DFT results

## InGaBr3 (P21/c)
HSE results
theoretical smallest valence-to-conduction band separation at the same k-point: 3.70 eV

## silicon oxide phosphate (R-3)
HSE results
theoretical smallest valence-to-conduction band separation at the same k-point: 7.84 eV
density: 2.77 g/cm³
decomposition energy (negative if stable): -12 meV per atom

## cobalt(II) pyrophosphate (P2_1/c)
r²SCAN+U+rVV10 results
theoretical smallest valence-to-conduction band separation at the same k-point: 3.74 eV

## TaLaN3 (P2_1/c)
HSE results
theoretical smallest valence-to-conduction band separation at the same k-point: 1.54 eV

## VLiRb2O4 (Cmc2_1)
HSE results
theoretical smallest valence-to-conduction band separation at the same k-point: 5.69 eV
theoretical energy gap including spin-orbit interaction: 5.63 eV
experiment: band gap = 3.8 eV (orthorhombic Cmc21, powder, UV-vis-NIR diffuse reflectance)

## Zn2AgBO4 (I-42m)
HSE results
theoretical smallest valence-to-conduction band separation at the same k-point: 3.10 eV

## CaGeI4 (C2/m)
HSE results
theoretical smallest valence-to-conduction band separation at the same k-point: 3.16 eV

## AgBSe2 (I-42d)
HSE results
theoretical smallest valence-to-conduction band separation at the same k-point: 2.56 eV
theoretical energy gap including spin-orbit interaction: 2.52 eV